Calculated properties

At the PBE level, Al3BP4 (Cm, No. 8) shows a conduction-band effective mass of 0.32 mₑ.

At the PBE level, YSi2 (yttrium silicide) (P6/mmm, No. 191) shows an average DOS within approximately ±0.2 eV of the Fermi level of 0.586 states/eV per atom.

At the PBE level, NaLiTaNbO6 (R3) (+1% uniaxial strain along [1-100], other dimensions held) shows a mean nearest-neighbour distance of 1.982 Å, a minimum first-shell distance around O of 1.898 Å and a maximum distance from O to its first-shell neighbors of 2.350 Å.

According to LDA, TiAs (P63/mmc) (-1.5% uniaxial strain along [1-100]) has an average volume per atom of 16.3 Å³ per atom.

At the MS2 level, TiRu3Al6 (Amm2) (at 5 GPa) shows an average DOS within approximately ±0.2 eV of the Fermi level of 0.358 states/eV per atom.

At the PBE level, an atomically thin sheet of GeSSe (remark: doubtful) shows a conduction band minimum below the vacuum level of 6.16 eV.

According to HSE06@PBE, rhombohedral AlLaO3 (R-3c, No. 167) (+1.6% uniaxial strain along [1-100]) has a computed direct band gap of 5.411 eV. Measurements on unstrained AlLaO3 (perovskite, R-3c) find a band gap of 5.6 eV.

According to EAM (force field), L10 NiFe (P4/mmm) (+1% biaxial strain in the (001) plane) has an average volume per atom of 10.4 Å³ per atom. Measurements on unstrained NiFe (P4/mmm) find a volume of 11.49 Å³/atom (diffraction).

At the PBEsol level, ordered Ta0.5Nb0.5Sb (P1, No. 1) (P1 order) shows a formation energy from the elements of -0.11 eV atom⁻¹.

At the PET-OMat-S (machine-learned potential) level, Ca2Ag3Ga3 (Pm) (-3% biaxial strain in the (010) plane) shows an average volume per atom of 20.9 Å³ per atom.

At the PBE level, SnCdSiGeO7 (P1, No. 1) (+1% biaxial strain in the (001) plane) shows an E_strain of 1.444 meV per atom and a mean biaxial stress (tension positive) of 1.953 GPa.

According to PBE+D3(BJ), Al6Se5S (Cm, No. 8) has a hole effective mass m_h* harmonically averaged over directions of 0.455 mₑ.